Computed values

diiron arsenide [P4/nmm] was studied in LAK, where its lattice constant a equals 3.890 Å and its lattice constant c equals 5.911 Å. Experiment gives it a = 3.628, c = 5.978 Å (295 K, powder X-ray diffraction).

cubic Laves phase lanthanum dialuminide was studied in optB88-vdW, where its lattice constant a equals 8.140 Å. As measured, it has a = 8.18 Å (C15 (Cu2Mg type), diffraction).